DFT results

ZnGeO2 (Pnma)
functional: r²SCAN+rVV10
remark: doubtful: it includes the strain energy of another functional's geometry
E<sub>f</sub>: -1.2 eV per atom

defect chalcopyrite cadmium thiogallate
functional: PBEsol
atomic volume: 22 Å³ per atom
measured: volume 22.37 Å³/atom (diffraction)

TaW3S8 (Pmm2), at 2 GPa
functional: r²SCAN+D3(BJ)
theoretical energy gap: 0.0 eV

TiGeO<sub>4</sub> (Cmmm)
functional: MACE-MPA-0 (machine-learned potential)
remark: without LO-TO splitting
top zone-centre optical mode: 773 cm-1

ferrite (iron), body-centred cubic before optimization
functional: PET-OMat-S (machine-learned potential)
θ<sub>D</sub>^el: 463.3 K
measured: Debye temperature 470 K (compiled low-temperature limit)

PtCuAl2 (P-3m1)
functional: PBEsol
E<sub>f</sub>: -0.5 eV per atom

ZrMnAuIn (P4mm), +1% biaxial strain in the (110) plane
functional: PBE
average DOS within approximately ±0.2 eV of the Fermi level: 0.777 states/eV per atom
average Fermi velocity: 3.372 10⁵ m/s
near-E<sub>F</sub> spin polarization: -46.92 %
maximum atom-resolved spin moment: 3.221 μ_B
mean in-plane stress (negative in compression): 1.615 GPa

Pb2CuTeO6 (I4/m)
functional: PBEsol
remark: doubtful: the gap is so narrow that the bands may be inverted
electron band mass: 1.80 mₑ

ordered In<sub>0.5</sub>Al<sub>0.5</sub>GaO<sub>3</sub> (Cm)
functional: r2SCAN
atomic volume: 11 Å³ per atom

Ba2SnGeTe4, sheet
functional: vdW-DF-cx
theoretical energy gap: 0.5 eV

chalcopyrite In<sub>0.5</sub>Ga<sub>0.5</sub>P (I-42d), biaxial ε<sub>∥</sub> = -3%, (001) plane
functional: PBEsol
lattice strain perpendicular to the (001) planes: 3.008 %

Hg<sub>3</sub>Bi<sub>2</sub> (P-3m1)
functional: PET-OMAD-S (machine-learned potential)
remark: doubtful: it relaxed to a cell whose proportions differ from the given one's by over 8%
lowest optical-branch frequency at the BZ center (negative for an imaginary mode): 37.69 cm-1